{"compound": "AlB2-type ScZn₂", "method": "DFT (PBEsol)", "basal-plane ρλ [10⁻¹⁶ Ω m²]": 11.57, "ρ × λ parallel to the c axis [10⁻¹⁶ Ω m²]": 6.383, "Poisson's ratio (Hill)": 0.231, "longitudinal sound speed in the polycrystalline material [km s⁻¹]": 5.286, "isotropic aggregate VS [km s⁻¹]": 3.126, "Debye temperature derived from elastic moduli [K]": 403.5}
{"compound": "ordered Mg₀.₄Hg₀.₂Zn₀.₄Te", "space_group": "R3m, No. 160", "method": "MN12-SX", "calculated bandgap energy [eV]": 1.4}
{"compound": "CoPtSi₂", "space_group": "Pmc2₁, No. 26", "method": "PET-OMat-S (machine-learned potential)", "volume per atom [Å^3/atom]": 13}
{"compound": "MnSe₄Te₂W₂", "space_group": "P3m1, No. 156", "method": "rVV10", "remark": "not the ground state", "net magnetic moment μ [μB/atom]": 0.2}
{"compound": "TiZr2Pt", "space_group": "Ama2", "method": "r2SCAN+SOC", "formation energy from the elements [eV per atom]": -0.6}
{"compound": "RuSrZn", "space_group": "P6̄m2, No. 187", "method": "DFT (PBEsol)", "lowest Γ-point phonon frequency excluding acoustic modes (imaginary reported as negative) [1/cm]": 113.7, "basal-plane resistivity due to electron-phonon scattering at 300 K [μΩ cm]": 25.26, "phonon-induced electrical resistivity in the c direction at 300 K [μΩ cm]": 20.16, "electron-phonon mass enhancement parameter λ": 0.339, "electronic mean free path ℓ at 300 K [nm]": 6.156}
{"compound": "open-framework elemental silicon (Si24)", "system": "-0.8% axial strain in the [010] direction", "method": "SevenNet-l3i5 (machine-learned potential)", "lowest Γ-point phonon frequency excluding acoustic modes (imaginary reported as negative) [1/cm]": 57.04}
{"compound": "ordered PbSnS₁.₅Te₀.₅", "space_group": "Amm2, No. 38", "method": "rVV10", "volume per atom [Å^3/atom]": 28}
{"compound": "Au₃Cu₅", "space_group": "Cmmm, No. 65", "system": "under biaxial strain of +2.4% in the (001) plane", "method": "DFT (r2SCAN)", "first-shell Cu bond distance (max.) [Å]": 2.852, "(001) out-of-plane strain [%]": -3.614}
{"compound": "AlFe₉Zn₂", "space_group": "P3̄m1, No. 164", "method": "r2SCAN+rVV10", "DOS within ~0.4 eV of EF [states/eV per atom]": 0.585, "spin polarization near EF [%]": -64.90, "maximum spin magnetic moment on a single atom [μ_B]": 2.673, "ΔH_mix relative to Fe₃Zn (Pm3̄m) and Fe₃Al (Pm3̄m) [meV atom⁻¹]": -2.614}
{"compound": "hexagonal iron monogermanide", "space_group": "P6/mmm, No. 191", "system": "(101̄0) biaxial strain, ε∥ = +3%, ε⊥ = 0", "method": "DFT (LDA)", "DOS within ~0.2 eV of EF [states/eV per atom]": 0.889, "spin polarization near EF [%]": -11.59, "maximum spin magnetic moment on a single atom [μ_B]": 2.117, "experiment": "unstrained FeGe (hexagonal, P6/mmm): ordered moment = 1.67 μB (for Fe, 4.2 K)"}
{"compound": "Cr₂MnMo₃V₆", "space_group": "Cmmm, No. 65", "system": "+2.4% axial strain in the [010] direction", "method": "DFT (PBEsol)", "DOS within ~0.4 eV of EF [states/eV per atom]": 0.765, "ΔE vs. the undeformed cell [meV atom⁻¹]": 3.723, "uniaxial stress (tension positive) [GPa]": 4.008}
{"compound": "YInO3", "space_group": "Pna21", "system": "on the lattice of BiInO3", "method": "DFT (r2SCAN)", "lowest Γ-point phonon frequency excluding acoustic modes (imaginary reported as negative) [1/cm]": 85.75, "mean clamped-ion dielectric constant": 4.364, "long-wavelength refractive index n∞ averaged over polarisation directions": 2.089}
{"compound": "CrNZr₂", "space_group": "P3̄m1, No. 164", "method": "DFT (PBEsol)", "bulk modulus B [GPa]": 129}
{"compound": "MoPt2-type VPt2", "space_group": "Immm", "method": "MEAM (force field)", "volume per atom [Å^3/atom]": 14, "experiment": "volume = 14.39 Å³/atom (diffraction)"}
{"compound": "Ti4IrAu", "space_group": "P4/mmm", "method": "hybrid DFT (HSE06)", "remark": "without LO-TO splitting", "top zone-centre optical mode [1/cm]": 364}
{"compound": "B₂LaNRh₂", "space_group": "I4/mmm, No. 139", "method": "DFT (r2SCAN)", "cell parameter a [Å]": 3.901, "unit-cell edge length c [Å]": 9.923, "mass per unit volume [g/cm3]": 8.364, "average nearest-neighbor distance [Å]": 1.922}
{"compound": "Li2TiN2", "space_group": "P-3m1", "system": "+2.4% uniaxial strain along [1-100], other dimensions held", "method": "hybrid DFT (HSE06)", "calculated lowest direct band-gap energy E_dir [eV]": 2.434}
{"compound": "ordered Mg₀.₂₅Cd₀.₇₅S₀.₅Te₀.₅", "space_group": "Pm, No. 6", "system": "in the MgZn₃S₂Te₂ lattice", "method": "PET-OMAD-S (machine-learned potential)", "remark": "without LO-TO splitting", "top zone-centre optical mode [1/cm]": 419}
{"compound": "Li3Pb", "space_group": "Fm-3m", "system": "at 3 GPa", "method": "PET-OMAD-S (machine-learned potential)", "volume per atom [Å^3/atom]": 16, "experiment": "Li3Pb (Fm-3m) at ambient pressure: volume = 18.69 Å³/atom (diffraction)"}
{"compound": "VW", "space_group": "Fd3̄m, No. 227", "method": "DFT (r2SCAN)", "cell parameter a [Å]": 6.155, "mass per unit volume [g/cm3]": 13.38, "average nearest-neighbor distance [Å]": 2.665}
{"compound": "Se₂SnZn", "space_group": "Cm, No. 8", "method": "WC", "formation energy from the elements [eV per atom]": -0.4}
{"compound": "caesium hexafluoroosmate(V)", "space_group": "R3̄, No. 148", "method": "DFT (PBEsol)", "remark": "without LO-TO splitting", "top zone-centre optical mode [1/cm]": 663}
{"compound": "CaAlLaGa", "space_group": "F-43m", "method": "PBEsol+D3", "volume per atom [Å^3/atom]": 25}
{"compound": "MgPt₅", "space_group": "Cmmm, No. 65", "system": "+1.5% axial strain in the [100] direction", "method": "DFT (PBEsol)", "remark": "without LO-TO splitting", "top zone-centre optical mode [1/cm]": 296}
{"compound": "ordered K₃AgI₀.₅Br₁.₅", "space_group": "C2, No. 5", "method": "DFT (r2SCAN)", "calculated lowest direct band-gap energy E_dir [eV]": 2.352}
{"compound": "InScO3", "space_group": "R32", "system": "on the lattice of InGaO3", "method": "HSE06+BSE", "n(589 nm) with excitonic effects": 2.067}
{"compound": "Ca3ZnO4", "space_group": "Pm", "method": "r2SCAN+D3(BJ)-ATM", "electron effective mass m* [m_0]": 0.39}
{"compound": "SSeSi", "space_group": "Ima2, No. 46", "system": "at 4 gigapascals", "method": "HSE06+D3", "volume per atom [Å^3/atom]": 22}
{"compound": "MgPb₄S₅", "space_group": "R3̄m, No. 166", "method": "r2SCAN+rVV10", "volume per atom [Å^3/atom]": 24}
{"compound": "YHfAu2Ge2", "space_group": "P-3m1", "method": "PBEsol+SOC", "DOS within ~0.2 eV of EF [states/eV per atom]": 0.562}
{"compound": "Sr4SbTe2Cl", "space_group": "I4/mmm", "method": "TM", "calculated bandgap energy [eV]": 1.1}